Calculated properties

Formula & Symmetry & Theory & ΔEf [eV per atom] & measured \\
\hline
AlVSiO5 & Pnma & HSE06 hybrid DFT & -2.9 & - \\
CsC4Bi2Se & P2/m & r2SCAN+rVV10 & -0.3 & - \\
Ti4V2Ga2Ge4C3 & C2 & r2SCAN meta-GGA & -0.5 & - \\
Li3Ta5V3Fe3Co5Si8 & R3m & r2SCAN meta-GGA & -0.4 & - \\
AgMg2GaSe4 & Pmn2_1 & HSE06 hybrid DFT & -1.0 & - \\
LaYRu4Si4 & Cmmm & r2SCAN meta-GGA & -0.9 & - \\
CsRaBiTeO6 & P42/mmc & r2SCAN meta-GGA & -1.7 & - \\
PrCuS2 & P2_1/c & r2SCAN+rVV10 & -1.6 & - \\
KBa2NbO4(O2) & C2/c & r2SCAN meta-GGA & -2.6 & - \\
Hf12Re5Os4Ag5 & P4/mmm & r2SCAN meta-GGA & -0.4 & - \\
Hf2Ta5W2N10 & Pmm2 & r2SCAN meta-GGA & -1.2 & - \\
FeCo2Ga4 & I4/mmm & r2SCAN meta-GGA & -0.1 & - \\
RhOsSbTeS2 & P2_1 & r2SCAN+rVV10 & -0.5 & - \\
ZnBeF4 & Pnma & r2SCAN meta-GGA & -3.0 & - \\
KLa2AlSe5 & I4/mcm & r2SCANh & -1.9 & - \\
Mo2P & P21/m & r2SCAN meta-GGA & -0.5 & - \\
Sr2Ca2Ge2S3 & R-3m & r2SCAN+rVV10 & -1.8 & - \\
ZnBeSe2 & Pmn2_1 & r2SCAN meta-GGA & -0.9 & - \\
Tl2BaCa6Sn2As2Se7 & P-3m1 & r2SCAN+rVV10 & -1.6 & - \\
V4Si5As3 & P4mm & r2SCAN meta-GGA & -0.4 & - \\
orthorhombic NaTaO3 & Pnma & r2SCAN meta-GGA & -2.9 & formation enthalpy = -1378 kJ/mol (orthorhombic perovskite, powder, 298 K, oxide melt solution calorimetry with thermochemical cycle) \\
SnTe & Pnma & r2SCAN meta-GGA & -0.3 & SnTe (Fm-3m): formation enthalpy = -60.67 kJ/mol (298 K, mass spectrometry of the vapour) \\
KBa5SiAsO2 & Pmc21 & r2SCAN+rVV10 & -1.6 & - \\
Pt6PbSn & Fm-3m & r2SCAN meta-GGA & -0.2 & - \\